Computed values

tetragonal PdGaCrO6 (P4_2nm) by DFT (r2SCAN) → mean on site force constant (Pd) 590 N/m, mean on site force constant (Ga) 249 N/m, mean on site force constant (Cr) 347 N/m, mean on site force constant (O) 245 N/m
HoNiBi (F-43m), at 300 K by DFT (r2SCAN) → cubic forces at classical thermal displacements percent of harmonic 15, four phonon percent of heat carrying phonons scattering 7, tunnelling percent of conductivity 1
pyrite-type magnesium ditelluride by r2SCAN with spin–orbit coupling → undoped Seebeck coefficient with scattering by density of states (900 K) -226 μV/K
cubic In4As3P (P-43m) by r2SCAN with spin–orbit coupling (remark: The undoped crystal's own electrons and holes change the coefficient by 10 μV/K or more up to 10¹⁸ per cm³ at 600 K and up to 10¹⁹ at 900 K, and the second set's often at heavier doping and lower temperature too. Those values, of which some even have their sign reversed, hang on the gap, and on giving electrons and holes the same relaxation time. r2SCAN usually makes a gap too narrow. HSE06 gives these bands a gap of 0.57 eV) → undoped Seebeck coefficient (300 K) -390 μV/K, undoped Seebeck coefficient (600 K) -190 μV/K, undoped Seebeck coefficient (900 K) -127 μV/K
tetragonal KAgO (I4/mmm) by DFT (r2SCAN) (remark: without LO-TO splitting) → highest zone-center phonon 502 cm-1
monoclinic Nb2P4O15 (P2_1), p-type transport by r2SCAN with spin–orbit coupling (remark: The holes are so heavy that they may hop rather than move in bands, which the calculation assumes) → highest power factor over relaxation time (300 K) 1.8 ×10¹⁰ W/(m K² s), highest power factor over relaxation time (600 K) 1.7 ×10¹⁰ W/(m K² s), highest power factor over relaxation time (900 K) 2.1 ×10¹⁰ W/(m K² s)
tetragonal Zr2Pd2GaSb (I-42d) by DFT (r2SCAN) → mean phonon frequency (Zr) 171 cm-1, mean phonon frequency (Pd) 149 cm-1, mean phonon frequency (Ga) 154 cm-1, mean phonon frequency (Sb) 144 cm-1
orthorhombic Cu2ZnSiTe2Se2 (Fmm2), p-type transport by HSE06 with spin–orbit coupling → Seebeck coefficient at 300 K (doping 1e+18 per cm³) 399 μV/K, Seebeck coefficient at 300 K (doping 1e+19 per cm³) 218 μV/K, Seebeck coefficient at 300 K (doping 1e+20 per cm³) 99 μV/K, Seebeck coefficient at 300 K (doping 1e+21 per cm³) 58 μV/K
rhombohedral BaIr2O6 (R3) by DFT (r2SCAN) (remark: without LO-TO splitting) → highest zone-center phonon 702 cm-1
La2GaAlO6 (C2/m), holes by r2SCAN with spin–orbit coupling → Seebeck coefficient at 300 K (doping 1e+18 per cm³) 727 μV/K, Seebeck coefficient at 300 K (doping 1e+19 per cm³) 529 μV/K, Seebeck coefficient at 300 K (doping 1e+20 per cm³) 336 μV/K, Seebeck coefficient at 300 K (doping 1e+21 per cm³) 173 μV/K
cubic ZnAlCr4S8 (F-43m) by DFT (r2SCAN) → formation energy -1.07 eV/atom
monoclinic LaPdScTe3 (P2_1/m) by r2SCAN with spin–orbit coupling (remark: The undoped crystal's own electrons and holes change the coefficient by 10 μV/K or more up to 10²⁰ per cm³ at 300 K, up to 10²⁰ at 600 K and up to 10²⁰ at 900 K, and the second set's often at heavier doping and lower temperature too. Those values, of which some even have their sign reversed, hang on the overlap, and on giving electrons and holes the same relaxation time. r2SCAN can close a real gap. HSE06 gives these bands no gap) → undoped Seebeck coefficient (300 K) -3 μV/K, undoped Seebeck coefficient (600 K) -11 μV/K, undoped Seebeck coefficient (900 K) -25 μV/K
spinel zinc ferrite (Fd-3m) by r2SCAN+U (remark: without LO-TO splitting) → highest zone-center phonon 662 cm-1 [measured: highest zone-centre phonon 647 cm⁻¹ (spinel, 300 K, Raman spectroscopy)]
CaPdF6 (R-3), holes by HSE06 with spin–orbit coupling (remark: The holes are so heavy that they may hop rather than move in bands, which the calculation assumes) → highest power factor over relaxation time (300 K) 12 ×10¹⁰ W/(m K² s), highest power factor over relaxation time (600 K) 10 ×10¹⁰ W/(m K² s), highest power factor over relaxation time (900 K) 9.8 ×10¹⁰ W/(m K² s)
CaTa4O11 (P6322) by DFT (r2SCAN) → largest shear thickness coupling k2 0.1 %, largest clamped film e31f 0.27 C/m², largest harvesting figure 0.3 GPa
tetragonal BeCdSn2As4 (I-42m) by r2SCAN+rVV10 → mean on site force constant (Be) 118 N/m, mean on site force constant (Cd) 102 N/m, mean on site force constant (Sn) 164 N/m, mean on site force constant (As) 155 N/m